PBEsol gives trigonal Ca2NH in P-3m1 a V/N of 16 Å³/atom. Measurements on Ca2NH (Fd-3m) find a volume of 16.28 Å³/atom (293 K, diffraction).
LDA predicts that rhombohedral Sb in R-3m (started as R-3m) has a V/N of 30 Å³/atom. Measurements on it find a volume of 30.21 Å³/atom (299 K, diffraction).
PBEsol gives wurtzite InSb in P6_3mc a V/N of 35 Å³/atom. Experiment gives InSb (F-43m) a volume of 33.85 Å³/atom (diffraction).
PBEsol predicts that monoclinic NbTaN in Cm ((001) biaxial strain, ε = +0.8%) has a V/N of 13 Å³/atom.